DFT results

MS1 gives TlSbF₆ (R3̄) a calculated minimum direct energy gap of 4.930 eV. r2SCAN+D3(BJ)-ATM gives C₆H₁₂N₂O₈ (P1̄) (pressure: 6 GPa) a calculated minimum direct energy gap of 3.902 eV. hybrid DFT (HSE06) gives RbAlSe2O8 (P-3m1) (at 4 GPa) a calculated minimum direct energy gap of 5.283 eV. B1WC gives BaGe₂As₂ (P4₂mc) (sheared by +4.5% between the [001] and [100] axes) a calculated minimum direct energy gap of 1.074 eV. r2SCANh gives ZnNa₂SiS₄ (Pc) (keeping the Ag₂ZnSiS₄ lattice) a calculated minimum direct energy gap of 4.958 eV. DFT (LDA) predicts that thiourea (CH4N2S) (Pnma) (at 8 GPa) has a calculated minimum direct energy gap of 2.836 eV. GW (G₀W₀@r2SCAN) predicts that ordered Sn₀.₅Si₂.₅N₄ (Pm) (sheared by +2.25% between the [010] and [001] axes) has a calculated minimum direct energy gap of 5.271 eV and a median photon energy hν for optical transitions of 11.61 eV. vdW-DF-cx predicts that α-V₂Zn₂O₇ has a calculated minimum direct energy gap of 2.634 eV. PBE0-1/3 predicts that Li12As2BiP (Imm2) (-1.2% uniaxial strain along [010]) has a calculated minimum direct energy gap of 2.978 eV. hybrid DFT (HSE06) predicts that CoBaAgH₆ (F4̄3m) has a calculated minimum direct energy gap of 4.457 eV. M06-HF predicts that AgC₂N₃ (Pnma) (pressure: 8 GPa) has a calculated minimum direct energy gap of 10.48 eV. GW (G₀W₀@PBE) gives Al₂GaScO₆ (P3̄m1) (-3% [0001] uniaxial strain) a calculated minimum direct energy gap of 5.484 eV. TPSS gives AgAlSe2O8 (C2/m) (at 4 GPa) a calculated minimum direct energy gap of 2.064 eV. hybrid DFT (HSE06) gives CuAg₃Se₂ (R3̄m) a calculated minimum direct energy gap of 2.287 eV. DFT (r2SCAN) gives C₈H₉NSe (P1̄) (pressure: 1.5 GPa) a calculated minimum direct energy gap of 2.063 eV. As measured, unstrained Ga2ZnSe4 (defective stannite, I-42m) has a band gap of 2.44 eV (single crystal, 0 K, temperature-dependent optical absorption). r2SCAN0 predicts that Ga₂ZnSe₄ (Fd3̄m) (-3% [110] uniaxial strain) has a calculated minimum direct energy gap of 2.303 eV.